Calculated properties

With r2SCAN+rVV10, we obtain for GeI2 (P-3m1) a V/N of 35.6 Å^3/atom. Measurements on GeI2 (P-6m2) find a volume of 32.94 Å³/atom (diffraction). Calculations on Li9Mg6AlO12 (P2/m) with DFT-r2SCAN yield a ΔH_f of -2.50 eV/atom. With r2SCAN0, we obtain for Ca₁₅BeO₁₆ (F4̄3m) a density of 3.60 g/cm3 and an energy relative to competing phases of 527 meV/atom. With DFT-r2SCAN, we obtain for NaCo₃Se₃ (P6₃/m) a bulk elastic modulus of 34 GPa. With DFT-r2SCAN, we obtain for a (001)-oriented surface of Zr₄Au₂C₃ (P4/mmm) a γ_surf of 0.94 J/m2. With DFT-r2SCAN, we obtain for In₃O₄ (Fd3̄m) a bulk elastic modulus of 142 GPa. Calculations on Hf₃Ta₂W₂B₆C₄ (P6̄m2) with DFT-r2SCAN yield a G of 218 GPa and a modulus of elasticity in tension of 526 GPa. Calculations on Fe₂Co₁₃ (P1̄) with DFT-r2SCAN yield a G of 81 GPa and a modulus of elasticity in tension of 214 GPa.